Task: estimate the GFN1-xTB (tight binding) result for hexagonal-diamond Ge (No. 194) (+1.6% strain applied along the [11-20] axis).
Answer: energy relative to the unstrained cell 1.536 meV/atom and uniaxial stress, positive in tension 1.347 GPa

Q: What does PET-MAD-S 1.6 (machine-learned potential) give for HfZrTi2S8 (P2/m) (remark: doubtful: it includes the strain energy of another functional's geometry)?
A: The energy of formation is -1.66 eV per atom.

Task: estimate the PET-OMat-S (machine-learned potential) result for RuSi (No. 225).
Answer: energy relative to the P213 structure 655.8 meV/atom

Q: What does PET-OMat-S (machine-learned potential) give for smithsonite (ZnCO3) ((10-10)-plane biaxial strain: -2%)?
A: The volume is 9.6 Å³ per atom.
In experiments on unstrained ZnCO3 (R-3c), the volume is 9.39 Å³/atom (diffraction).

Q: What does MACE-MPA-0 (machine-learned potential) give for Mg2AlTaO6 (No. 225)?
A: The lowest optical phonon at the zone centre (negative if imaginary) is -300.1 cm⁻¹.

Task: estimate the PBE+D3(BJ) result for HfPtSe4 (No. 10) ((100)-plane biaxial strain: +1.2%).
Answer: volume 22.7 Å³ per atom

Q: What does PBEsol give for Ti2NbN3 (No. 59)?
A: The volume is 9.7 Å³ per atom.

Q: What does PBE give for GaSb (remark: doubtful)?
A: The shear modulus (Hill average) is 26.93 GPa, the Young's modulus (Hill average) is 67.30 GPa, the elastic constant C11 is 70.88 GPa, the elastic constant C12 is 31.71 GPa, the elastic constant C44 is 33.34 GPa and the Poisson's ratio (Hill average) is 0.249.
In experiments on it, the shear modulus is 35.4 GPa (zincblende, isotropic polycrystal average), the Young's modulus is 76 GPa (sphalerite), the C11 is 88.5 GPa (single crystal, 298 K, adiabatic), the C12 is 40.33 GPa (cubic, single crystal, 298 K), the C44 is 43.22 GPa (cubic) and the Poisson's ratio is 0.31 (zincblende).

Q: What does optB88-vdW give for TiMoS4 (No. 187)?
A: The calculated band gap is 0.00 eV.

Q: What does revTPSS give for GeSi3 (No. 115)?
A: The elastic constant C33 is 145.9 GPa, the elastic constant C44 is 71.44 GPa, the Poisson's ratio (Hill average) is 0.224, the Vickers hardness (empirical estimate) is 8.935 GPa, the longitudinal speed of sound in a polycrystal is 7.287 km/s and the transverse speed of sound in a polycrystal is 4.346 km/s.

Task: estimate the PBEsol result for CrNbO4 (No. 119) ((110)-plane biaxial strain: +0.5%) (remark: doubtful: differences from other cells or methods may come from unequal k-meshes, smearings or other settings).
Answer: largest spin moment on one atom 2.322 μB

Q: What does Tersoff (force field) give for Ge3Si11 (R3m) (+1% uniaxial strain along [0001])?
A: The energy relative to the unstrained cell is 1.042 meV/atom and the uniaxial stress, positive in tension is 1.625 GPa.

Task: estimate the rev-vdW-DF2 result for Sn8S3Se3Te2 (No. 6) (+3% [100] uniaxial strain, lateral dimensions fixed).
Answer: calculated smallest direct gap 0.601 eV

Q: What does r2SCANh give for Ge4SSeTe2 (No. 8)?
A: The calculated band gap is 0.96 eV.

Task: estimate the B3LYP result for BVO4 (No. 65).
Answer: calculated band gap 1.62 eV

Q: What does rigid-ion Morse (force field) give for rutile SnO2?
A: The energy relative to the R32 structure is -617.0 meV/atom.

Task: estimate the PBE+D3(BJ) result for W3MoSe5Te3 (No. 6) (shear strain of +1.8% between the [010] and [001] directions).
Answer: mean distance to the nearest neighbour 2.579 Å, shortest distance from Te to its first shell of neighbours 2.698 Å and longest distance from Te to its first shell of neighbours 2.712 Å

Task: estimate the GFN1-xTB (tight binding) result for CoNiSi4 (No. 123) (biaxially strained by -4.5% in the (001) plane, cell otherwise fixed).
Answer: lowest optical phonon at the zone centre (negative if imaginary) 94.43 cm⁻¹

Task: estimate the PET-OMat-S (machine-learned potential) result for Fe2CoNi (P4/mmm).
Answer: energy of formation 0.01 eV per atom

Q: What does MACE-MPA-0 (machine-learned potential) give for Pb2NiN2 (I4/mmm)?
A: The energy of formation is 0.55 eV per atom.

Task: estimate the LDA result for W2SSe3 (No. 31) (shear strain of +1.8% between the [100] and [010] directions) (remark: doubtful: the k-points may have missed a band edge, or a crossing of bands).
Answer: calculated band gap 0.94 eV

Q: What does HSE06 give for BaPbHf2O6 (No. 38)?
A: The calculated smallest direct gap is 5.336 eV.

Task: estimate the MACE-MPA-0 (machine-learned potential) result for CaNi2Se4 (No. 227).
Answer: volume 22.6 Å³ per atom

Q: What does r2SCAN+D3(BJ)-ATM give for HfZr3O8 (No. 21) (remark: doubtful: it includes the strain energy of another functional's geometry)?
A: The energy of formation is -3.73 eV per atom.